formula; space group; case; functional; remark; result; lab value
PtHf2Se3Te3; -; 2D slab; HISS+SOC; -; "theoretical width of the largest electronic gap close to EF 0.806 eV; theoretical HOMO-LUMO gap 0.806 eV"; -
orthorhombic ScLaO3; -; Se substituting for O (4-fold site), 1 in every 24 substituted; DFT-PBEsol; -; "theoretical width of the largest electronic gap close to EF 3.498 eV; theoretical HOMO-LUMO gap 3.498 eV"; undoped ScLaO3 (Pnma): band gap 6.0 eV (onset of optical conductivity)
stannite CdCu2GeTe4; -; -; HSEsol; doubtful; theoretical width of the largest electronic gap close to EF 0.725 eV; -
tetragonal Al4PAsSb2; I-4, #82; -; DFT-r2SCAN; -; "theoretical width of the largest electronic gap close to EF 1.480 eV; theoretical HOMO-LUMO gap 1.480 eV"; -
SrGa4O7; C2/c; -; mBEEF; -; "theoretical width of the largest electronic gap close to EF 3.309 eV; theoretical HOMO-LUMO gap 3.309 eV"; -
titanite-type TaAlCaO5; -; -; DFT-HSE06; -; "theoretical width of the largest electronic gap close to EF 5.502 eV; theoretical HOMO-LUMO gap 5.502 eV"; -
laurionite-type BaHOCl; -; neutral vacancy on the Cl sublattice, supercell of 32 atoms; DFT-HSE06; -; "theoretical width of the largest electronic gap close to EF 4.513 eV; theoretical HOMO-LUMO gap 1.060 eV; total magnetic moment per cell 1 μ_B; largest on-site spin moment 0.024 μ_B"; -
tetragonal SnSiGe2; P-4m2, #115; neutral Sn-on-Si antisite, supercell of 32 atoms; r²SCAN50; -; "theoretical width of the largest electronic gap close to EF 2.369 eV; theoretical HOMO-LUMO gap 2.369 eV"; -
orthorhombic LaBaNO; Pmc2_1, #26; neutral interstitial F, supercell of 32 atoms; DFT-PBEsol; doubtful: the moment doesn't fit the electron count, so bands are partly filled on this k-mesh; "theoretical width of the largest electronic gap close to EF 1.299 eV; theoretical HOMO-LUMO gap 0.000 eV"; -
orthorhombic ZnCu2GeS4; -; As substituting for S (site 1 of 3), 1 in every 16 substituted; DFT-HSE06; -; "theoretical width of the largest electronic gap close to EF 1.296 eV; theoretical HOMO-LUMO gap 0.000 eV"; undoped ZnCu2GeS4 (orthorhombic, Pmn21): band gap 2.0 eV
monoclinic Ba3NF3; P2_1/m, #11; -; DD-r²SCANH; -; "theoretical width of the largest electronic gap close to EF 3.372 eV; theoretical HOMO-LUMO gap 3.372 eV"; -
monoclinic ScLiAs2O7; C2, #5; -; ωB97X; -; "theoretical width of the largest electronic gap close to EF 11.11 eV; theoretical HOMO-LUMO gap 11.11 eV"; -